Simulation summary

At the r2SCAN+rVV10 level, As5Se8 (F-43m, cubic) shows a modulus of elasticity in shear of 7 GPa and a Young's modulus E of 20 GPa.
According to r2SCAN+rVV10, BaSn3S4 (Pm, monoclinic) has a modulus of elasticity in shear of 23 GPa and a Young's modulus E of 57 GPa.
According to r2SCAN meta-GGA, PbTaS2 (P63/mmc) has a modulus of elasticity in shear of 29 GPa and a Young's modulus E of 77 GPa.
According to r2SCAN meta-GGA, LiZn2F5 (Cmcm) has a modulus of elasticity in shear of 25 GPa and a Young's modulus E of 67 GPa.
At the r2SCAN meta-GGA level, Ca3BN3 (P4/mmm, tetragonal) shows a modulus of elasticity in shear of 31 GPa and a Young's modulus E of 82 GPa.
At the r2SCAN meta-GGA level, CsAsTeO6 (P312, trigonal) shows a modulus of elasticity in shear of 30 GPa and a Young's modulus E of 77 GPa.
According to r2SCAN meta-GGA, Lu3GaO6 (R-3, rhombohedral) has a modulus of elasticity in shear of 73 GPa and a Young's modulus E of 191 GPa.
According to r2SCAN+rVV10, Mg2Al2Po5 (P-3m1) has a modulus of elasticity in shear of 15 GPa and a Young's modulus E of 39 GPa.
At the r2SCAN meta-GGA level, MnFe6Ga6 (Immm) shows a modulus of elasticity in shear of 69 GPa and a Young's modulus E of 177 GPa.
At the r2SCAN+U level, MnSi2O6 (P4_2/mnm, tetragonal) shows a modulus of elasticity in shear of 190 GPa and a Young's modulus E of 467 GPa.
At the r2SCAN meta-GGA level, ordered Zr0.5Ti0.5O2 (P2_12_12, orthorhombic) shows a modulus of elasticity in shear of 82 GPa and a Young's modulus E of 217 GPa. When Zr0.5Ti0.5O2 (alloy, Pbcn) is measured, the Young's modulus is 161 GPa (impulse excitation on ceramics of several porosities).
At the r2SCAN meta-GGA level, Eu3Si6O9N4 (P3, trigonal) shows a modulus of elasticity in shear of 58 GPa and a Young's modulus E of 142 GPa.
At the r2SCAN meta-GGA level, Mn2SnS4 (Pnma, orthorhombic) shows a modulus of elasticity in shear of 25 GPa and a Young's modulus E of 66 GPa.
According to r2SCAN meta-GGA, SrY2S4 (Pnma, orthorhombic) has a modulus of elasticity in shear of 34 GPa and a Young's modulus E of 87 GPa.
According to r2SCAN meta-GGA, cubic pyrochlore Ca2Ta2O7 has a modulus of elasticity in shear of 108 GPa and a Young's modulus E of 266 GPa.
At the r2SCAN meta-GGA level, Ce5Zr3O16 (C222, orthorhombic) shows a modulus of elasticity in shear of 52 GPa and a Young's modulus E of 140 GPa.
According to r2SCAN meta-GGA, MnFeGa (P3m1) has a modulus of elasticity in shear of 57 GPa and a Young's modulus E of 151 GPa.
At the r2SCAN meta-GGA level, KSr2TaO5 (I4/mcm, tetragonal) shows a modulus of elasticity in shear of 34 GPa and a Young's modulus E of 84 GPa.
At the r2SCAN+D4 level, TiTaSe4 (P2/m, monoclinic) shows a modulus of elasticity in shear of 26 GPa and a Young's modulus E of 64 GPa.
At the DFT (PBEsol) level, Zr2SnN (P6_3/mmc, hexagonal) shows a modulus of elasticity in shear of 80 GPa and a Young's modulus E of 204 GPa.
At the r2SCAN+U+rVV10 level, ecandrewsite (ZnTiO3) shows a modulus of elasticity in shear of 65 GPa and a Young's modulus E of 177 GPa.
According to r2SCAN meta-GGA, Hf3PtN (Cmcm) has a modulus of elasticity in shear of 100 GPa and a Young's modulus E of 257 GPa.
According to r2SCAN+rVV10, tetragonal Cu2S has a modulus of elasticity in shear of 33 GPa and a Young's modulus E of 90 GPa.
At the r2SCAN meta-GGA level, KPtIn6 (P4/mmm, tetragonal) shows a modulus of elasticity in shear of 21 GPa and a Young's modulus E of 54 GPa.
At the r2SCAN meta-GGA level, Pd3Te (I-4) shows a modulus of elasticity in shear of 12 GPa and a Young's modulus E of 34 GPa.
At the r2SCAN meta-GGA level, MgZr8 (Cmcm) shows a modulus of elasticity in shear of 41 GPa and a Young's modulus E of 107 GPa.
At the r2SCAN+rVV10 level, KNb6Se8 (P-3, trigonal) shows a modulus of elasticity in shear of 55 GPa and a Young's modulus E of 137 GPa.
At the r2SCAN+rVV10 level, NaLa(SO4)2 (P-1) shows a modulus of elasticity in shear of 34 GPa and a Young's modulus E of 88 GPa.
At the r2SCAN meta-GGA level, Zr8C3N2 (R-3m, rhombohedral) shows a modulus of elasticity in shear of 89 GPa and a Young's modulus E of 227 GPa.
At the r2SCAN meta-GGA level, 6H-Ba3SrTa2O9 shows a modulus of elasticity in shear of 39 GPa and a Young's modulus E of 102 GPa.
According to r2SCAN meta-GGA, Lu3Pt4 (R-3, rhombohedral) has a modulus of elasticity in shear of 35 GPa and a Young's modulus E of 98 GPa.
According to r2SCAN meta-GGA, Sr2RuN2 (I4/mmm, tetragonal) has a modulus of elasticity in shear of 39 GPa and a Young's modulus E of 99 GPa.